Calculated properties

| compound | symmetry | expt. | theory | volume [Å³ per atom] |
|---|---|---|---|---|
| MgCd₄S₂Te₃ | No. 160 | - | PET-OMAD-S+D3(BJ) (machine-learned potential) | 29 |
| CsSrSb | No. 129 | - | optB88-vdW | 48 |
| CaSc₄Ga₅ | No. 123 | - | PBEsol | 19 |
| FeCoGe₄ | No. 65 | - | PBEsol | 16 |
| VCo | No. 221 | - | PBEsol | 12 |
| Ga2CrAlO6 | R3 | - | PBEsol | 9 |
| YbGa | No. 221 | YbGa (P4/mmm): volume 22.97 Å³/atom (diffraction) | PBEsol | 22 |
| A15 Mo₃Pt | No. 223 | volume 15.50 Å³/atom (diffraction) | AM05 | 15 |